Computed values

| compound | symmetry | system | experiment | functional | remark | result |
|---|---|---|---|---|---|---|
| ZnPb₃Se₂Te₂ | #160 | - | - | r²SCAN | - | formation energy from the elements -0.50 eV per atom |
| CoNiCuAl2 | P3m1 | at 3 GPa | - | HSE06 | - | DOS within ~0.2 eV of EF 0.350 states/eV per atom |
| Zr₂PdAuGa₄ | #38 | - | - | WC | doubtful: it includes the strain energy of another functional's geometry | formation energy from the elements -0.60 eV per atom |
| MgVO3 | Cmcm | -3% biaxial strain in the (010) plane, other dimensions held | - | MACE-MPA-0 (machine-learned potential) | - | energy relative to the unstrained structure 19.71 meV/atom; average in-plane normal stress (+ tensile, − compressive) -7.595 GPa |
| 1T-hafnium(IV) selenide | - | +3% uniaxial strain parallel to [1-100] | - | r2SCAN+rVV10 | - | volume 25.7 Å3/atom |
| Ti₂MoGe₆ | #21 | (001)-plane biaxial strain: -0.5% | - | SevenNet-l3i5 (machine-learned potential) | - | energy relative to the unstrained structure 0.610 meV/atom; average in-plane normal stress (+ tensile, − compressive) -1.235 GPa |
| Cs₂KYBr₆ | #225 | +3.6% biaxial (001) strain at constant perpendicular cell length | - | r2SCAN-L | doubtful: the result may have an error that comes from the set-up or the analysis | average electron effective mass 0.97 m_e |
| Ga₇N₂P₅ | #119 | +0.75% uniaxial strain parallel to [001] | - | r²SCAN | - | theoretical band-gap energy 0.72 eV |
| PbSiP₂ | #156 | (0001)-plane biaxial strain: -4.5% | - | optB88-vdW | - | volume 25.0 Å3/atom |
| PdPt₄Ni₃ | #139 | - | - | TASK | - | DOS within ~0.2 eV of EF 0.977 states/eV per atom; spin polarization near EF -66.86 %; largest on-site spin moment 0.988 μ_B |
| COTe | #160 | at a pressure of 2 GPa | - | HISS | - | theoretical Eg^dir 3.858 eV; hole effective mass (harmonic mean over directions) 1.050 m_e |
| Hf₆CoGa₂ | #189 | - | - | rSCAN | - | DOS within ~0.2 eV of EF 1.012 states/eV per atom |
| As2O5 | P63/mmc | - | As2O5 (phase not stated): density = 4.32 g/cm³ (amorphous powder) | HSE06+D3 | - | calculated density 3.194 g/cm3; mean NN distance 1.614 Å; a-axis lattice constant 5.522 Å; lattice constant c 9.051 Å; As-site bond distance averaged over the first neighbor shell 1.616 Å |
| CdCu₃O₄ | #223 | - | - | r²SCAN | - | formation energy from the elements -0.83 eV per atom |
| wurtzite indium mononitride | - | under +1.5% shear between [11-20] and [1-100] | unstrained InN (wurtzite, P63mc): band gap = 0.67 eV (300 K) | PBE0 | - | theoretical Eg^dir 1.341 eV; energy relative to the unstrained structure 0.687 meV/atom; shearing stress (τ) 0.931 GPa |
| ordered In₀.₇₅Al₀.₂₅P | #166 | - | - | OFR2 | doubtful | DOS within ~0.2 eV of EF 0.478 states/eV per atom |
| KLuTe2 | R-3m | on the lattice of KGdTe2 | - | PBEsol | - | mean NN distance 3.171 Å; average Lu-site bond length (6 nearest neighbors) 3.053 Å |
| Cr₂Co₂C | #166 | - | - | r²SCAN | - | calculated density 7.367 g/cm3; mean NN distance 2.155 Å; a-axis lattice constant 2.713 Å; lattice constant c 24.80 Å; average Co-site bond length (12 nearest neighbors) 2.617 Å |
| ZrPt₇ | #139 | - | - | EAM (force field) | - | minimum optical phonon frequency ω_min at the Γ point (imaginary modes negative) 53.28 1/cm |
| Ni2AgCu5 | C2/m | +2% biaxial strain in the (010) plane | - | HSE06 | - | total magnetic moment per atom 0.19 μB/atom |
| Sr₂NiAuAl₄ | #38 | - | - | PBEsol | - | volume 21.5 Å3/atom |
| KAg₃ZnC₆N₆ | #149 | - | - | PBEsol | doubtful: it relaxed to a cell whose proportions differ from the given one's by over 8% | average electron effective mass 0.48 m_e |
| HgSbTe₂ | #38 | - | - | r2SCAN+rVV10 | - | DOS within ~0.2 eV of EF 0.403 states/eV per atom; Fermi-surface average of vF 8.078 10⁵ m/s |
| W2Mo2CrN5 | P3m1 | at 5 GPa | - | r²SCAN | - | volume 9.7 Å3/atom |
| elemental selenium (Se) | #20 | -2% uniaxial strain parallel to [010] | unstrained Se (P3221): smallest direct gap = 1.95 eV (at an unstated temperature); unstrained Se (trigonal, P3121): hole mass = 1.4 m_e (density-of-states) | HSE12 | - | theoretical Eg^dir 2.355 eV; hole effective mass (harmonic mean over directions) 0.829 m_e |
| Ti₂SnPtS₈ | #10 | (001)-plane biaxial strain: +0.5% | - | r2SCAN+D3(BJ) | - | distance from tin to the furthest atom in its first coordination sphere 2.572 Å; (001) out-of-plane strain -0.451 % |
| In2PbC | P63/mmc | - | - | HSE06 | - | bulk modulus B0 66 GPa |
| TaTiPtAl₃ | #186 | - | - | EAM (force field) | doubtful: it relaxed to a cell whose proportions differ from the given one's by over 8% | volume 16.7 Å3/atom |
| ordered Sr₀.₅Ca₀.₅Ni₄Sn₂ | #97 | (110)-plane biaxial strain: +2.4% | - | HSE06 | - | theoretical band-gap energy 0.00 eV |
| C6H6BrN | P21/m | - | - | r2SCAN+D3(BJ) | doubtful | average electron effective mass 4.23 m_e |
| selenium monosulfide (SeS) | #1 | - | - | HSE06+D3 | - | average electron effective mass 0.81 m_e |
| Nb3Mo3GaGe | R3 | on the lattice of Nb3Mo3SnGe | - | PET-OMAD-S (machine-learned potential) | - | elastic constant C44 83.96 GPa; Poisson's ratio from the Hill-averaged bulk and shear moduli 0.293; vL (polycrystal) 5.406 km/s; S-wave velocity of the polycrystalline material 2.924 km/s; Debye temperature from elastic constants 382.0 K |